First-principles data

r2SCAN predicts that GaSc2N3 (Cmcm) has a lattice constant a of 3.551 Å, a lattice constant b of 19.00 Å, a lattice constant c of 4.503 Å, a density of 4.409 g/cm³, a mean distance to the nearest neighbour of 2.035 Å and a shortest distance from Ga to its first shell of neighbours of 1.929 Å.
r2SCAN gives Y4AsP2Sb (Cmmm) a lattice constant a of 8.296 Å, a lattice constant b of 11.72 Å, a lattice constant c of 4.132 Å, a density of 5.078 g/cm³ and a mean distance to the nearest neighbour of 2.897 Å.
r2SCAN predicts that Sn3Si3C8 (R3m) (6 GPa) has a lattice constant a of 3.219 Å, a lattice constant c of 55.40 Å, a density of 5.377 g/cm³, a mean distance to the nearest neighbour of 1.881 Å, a shortest distance from C to its first shell of neighbours of 1.575 Å and a longest distance from C to its first shell of neighbours of 2.179 Å.
r2SCAN predicts that Pb2Ge3C (Cm) (4 GPa) has a lattice constant a of 13.19 Å, a lattice constant b of 3.974 Å, a lattice constant c of 5.728 Å, a density of 7.862 g/cm³, a mean distance to the nearest neighbour of 2.233 Å and a shortest distance from Pb to its first shell of neighbours of 2.282 Å.
r2SCAN gives Zr7Te (Fm-3m) a lattice constant a of 8.973 Å, a density of 7.043 g/cm³ and a mean distance to the nearest neighbour of 3.173 Å.
r2SCAN gives V4Mo3Ru2 (P-3m1) (8 GPa) a lattice constant a of 4.249 Å, a lattice constant c of 7.857 Å, a density of 9.379 g/cm³ and a mean distance to the nearest neighbour of 2.578 Å.
PBEsol predicts that Fe2Co2Al3Si (P4/mmm) has a lattice constant a of 2.815 Å, a lattice constant c of 11.23 Å, a density of 6.318 g/cm³, a mean distance to the nearest neighbour of 2.404 Å, a shortest distance from Fe to its first shell of neighbours of 2.420 Å and a longest distance from Fe to its first shell of neighbours of 2.453 Å.
rev-vdW-DF2 predicts that Sn5Ge3O8 (P4mm) (+2.4% (001) biaxial strain) has a lattice constant a of 3.846 Å, a lattice constant c of 18.42 Å, a density of 5.726 g/cm³, a mean distance to the nearest neighbour of 2.190 Å, a shortest distance from Sn to its first shell of neighbours of 2.243 Å and a longest distance from Sn to its first shell of neighbours of 2.252 Å.
PBE+U predicts that CoZn2Se2O9 (P2_1/m) has a lattice constant a of 7.768 Å, a lattice constant b of 6.914 Å, a lattice constant c of 8.319 Å and a β of the conventional cell of 117.7 °.
r²SCAN+D3(BJ) gives HfTiBr6 (P-31m) a lattice constant a of 6.671 Å, a lattice constant c of 6.079 Å, a density of 5.002 g/cm³ and a mean distance to the nearest neighbour of 2.606 Å.
HSE06 predicts that Cd5S3Te2 (Imm2) has a lattice constant a of 4.348 Å, a lattice constant b of 21.89 Å, a lattice constant c of 6.107 Å, a density of 5.220 g/cm³, a mean distance to the nearest neighbour of 2.606 Å and a shortest distance from Cd to its first shell of neighbours of 2.542 Å.
r2SCAN predicts that GaBAs2 (R3m) has a lattice constant a of 3.697 Å, a lattice constant c of 36.73 Å, a density of 5.279 g/cm³ and a mean distance to the nearest neighbour of 2.194 Å.
PBEsol gives TaNb (Pmm2) a lattice constant a of 4.626 Å, a lattice constant b of 4.629 Å, a lattice constant c of 6.574 Å, a density of 12.92 g/cm³ and a mean distance to the nearest neighbour of 2.835 Å.
HSE06 predicts that Sr2Ca2Sb2S (I4/mmm) has a lattice constant a of 5.190 Å, a lattice constant c of 17.16 Å, a density of 3.815 g/cm³, a mean distance to the nearest neighbour of 2.922 Å, a shortest distance from Ca to its first shell of neighbours of 2.595 Å and a longest distance from Ca to its first shell of neighbours of 2.595 Å.
r2SCAN predicts that Pb2SnTiO6 (P4/mmm) has a lattice constant a of 4.021 Å, a lattice constant c of 7.995 Å, a density of 8.696 g/cm³ and a mean distance to the nearest neighbour of 2.140 Å.
HSE06 gives rhombohedral AgBiSe2 (R-3m) (at 3 GPa) a lattice constant a of 4.117 Å, a lattice constant c of 19.41 Å, a density of 8.304 g/cm³, a mean distance to the nearest neighbour of 2.855 Å, a shortest distance from Ag to its first shell of neighbours of 2.835 Å and a longest distance from Ag to its first shell of neighbours of 2.835 Å. In experiments on AgBiSe2 (R-3m) at ambient pressure, a = 4.165, c = 19.793 Å (diffraction). In experiments on AgBiSe2 (room-temperature phase, hexagonal, P-3m1) at ambient pressure, the density is 7.94 g/cm³ (298 K, X-ray).
HSE06 gives Ba2CaB6O12 (R-3) a lattice constant a of 7.168 Å, a lattice constant c of 18.00 Å, a density of 3.555 g/cm³ and a mean distance to the nearest neighbour of 1.533 Å. Experimentally, it has a = 7.17, c = 17.68 Å.
r2SCAN predicts that La4Rh4InGa (C2/m) has a lattice constant a of 9.763 Å, a lattice constant b of 6.022 Å, a lattice constant c of 7.735 Å, a density of 8.412 g/cm³, a mean distance to the nearest neighbour of 2.740 Å and a β of the conventional cell of 90.26 °.
r²SCAN+D3(BJ) gives S (sulphur) (C2/m) (4 GPa) a lattice constant a of 10.06 Å, a lattice constant b of 6.997 Å, a lattice constant c of 4.993 Å, a density of 2.647 g/cm³, a mean distance to the nearest neighbour of 1.866 Å and a shortest distance from S to its first shell of neighbours of 1.864 Å. Experimentally, S (octahedral (orthorhombic), Fddd) at ambient pressure has a density of 2.07 g/cm³ (273 K).
HSE06 gives Ba2HfO4 (I4/mmm) a lattice constant a of 4.149 Å, a lattice constant c of 13.43 Å, a density of 7.431 g/cm³ and a mean distance to the nearest neighbour of 2.241 Å.
r²SCAN+D3(BJ) predicts that Nb2CSe2 (R-3m) (+1% (0001) biaxial strain) has a lattice constant a of 3.354 Å, a lattice constant c of 26.90 Å, a density of 6.764 g/cm³, a mean distance to the nearest neighbour of 2.400 Å, a shortest distance from Se to its first shell of neighbours of 2.621 Å and a longest distance from Se to its first shell of neighbours of 2.621 Å.
r2SCAN predicts that Hg4SrAs2 (R-3m) (ε_[11-20] = -0.8%, uniaxial) has a lattice constant a of 5.040 Å, a lattice constant c of 24.54 Å, a density of 9.666 g/cm³, a mean distance to the nearest neighbour of 2.928 Å, a shortest distance from As to its first shell of neighbours of 2.834 Å and a longest distance from As to its first shell of neighbours of 3.612 Å.
r2SCAN predicts that SrCaIrPtSn4 (Amm2) (-0.5% biaxial strain in the (001) plane) has a lattice constant a of 7.608 Å, a lattice constant b of 4.351 Å, a lattice constant c of 11.36 Å, a density of 8.740 g/cm³, a mean distance to the nearest neighbour of 2.840 Å and a shortest distance from Sr to its first shell of neighbours of 3.136 Å.
PBEsol gives Li4CaBi2 (R-3m) a lattice constant a of 4.735 Å, a lattice constant c of 24.36 Å, a density of 5.115 g/cm³ and a mean distance to the nearest neighbour of 2.864 Å.
r2SCAN gives Sn5SSe3Te (I4mm) a lattice constant a of 4.289 Å, a lattice constant c of 30.80 Å, a density of 5.804 g/cm³, a mean distance to the nearest neighbour of 2.822 Å, a shortest distance from Sn to its first shell of neighbours of 2.669 Å and a longest distance from Sn to its first shell of neighbours of 3.663 Å.
r2SCAN predicts that PdSn4 (Ccce) has a lattice constant a of 6.483 Å, a lattice constant b of 11.67 Å, a lattice constant c of 6.398 Å, a density of 7.978 g/cm³, a mean distance to the nearest neighbour of 2.800 Å and a shortest distance from Sn to its first shell of neighbours of 2.800 Å. Measurements on PdSn4 (Ccce) find a = 6.441 Å (298 K, Bond X-ray diffractometry, on the paper's own axes).
HSE06 gives Pb6S5Se (C2/m) (ε_[100] = +0.8%, uniaxial) a lattice constant a of 7.405 Å, a lattice constant b of 12.72 Å, a lattice constant c of 7.329 Å, a density of 7.569 g/cm³, a mean distance to the nearest neighbour of 2.978 Å and a shortest distance from Se to its first shell of neighbours of 3.047 Å.
r2SCAN predicts that Mo2Co3Si4 (Imm2) (+3.6% biaxial strain in the (001) plane) has a lattice constant a of 3.985 Å, a lattice constant b of 12.01 Å, a lattice constant c of 5.314 Å, a density of 6.282 g/cm³, a mean distance to the nearest neighbour of 2.384 Å and a shortest distance from Mo to its first shell of neighbours of 2.388 Å.
r2SCAN predicts that D022 NbPd3 (I4/mmm) (-2.4% biaxial strain in the (001) plane) has a lattice constant a of 3.811 Å, a lattice constant c of 8.238 Å, a density of 11.44 g/cm³, a mean distance to the nearest neighbour of 2.695 Å, a shortest distance from Nb to its first shell of neighbours of 2.695 Å and a longest distance from Nb to its first shell of neighbours of 2.806 Å. As measured, unstrained NbPd3 (I4/mmm) has a = 3.895, c = 7.913 Å (diffraction).
r²SCAN+rVV10 predicts that PtZrSe3Te (Pm) (ε_[001] = +0.75%, uniaxial) has a lattice constant a of 6.145 Å, a lattice constant b of 3.786 Å, a lattice constant c of 6.318 Å, a density of 7.352 g/cm³, a mean distance to the nearest neighbour of 2.587 Å and a shortest distance from Pt to its first shell of neighbours of 2.530 Å.
r2SCAN predicts that stannite copper cadmium germanium selenide (-1% (001) biaxial strain) has a lattice constant a of 5.719 Å, a lattice constant c of 11.23 Å, a density of 5.677 g/cm³, a mean distance to the nearest neighbour of 2.435 Å, a shortest distance from Ge to its first shell of neighbours of 2.404 Å and a longest distance from Ge to its first shell of neighbours of 2.404 Å. As measured, unstrained Cu2CdGeSe4 (tetragonal stannite, I-42m) has a = 5.748, c = 11.053 Å (diffraction). As measured, unstrained Cu2CdGeSe4 (α, stannite type, I-42m) has a density of 5.45 g/cm³.
r2SCAN predicts that SnBi2O6 (P-31m) (at 7.5 GPa) has a lattice constant a of 5.609 Å, a lattice constant c of 4.355 Å, a density of 8.854 g/cm³, a mean distance to the nearest neighbour of 2.110 Å and a mean distance from the Sn site to its 6 nearest neighbours of 2.079 Å.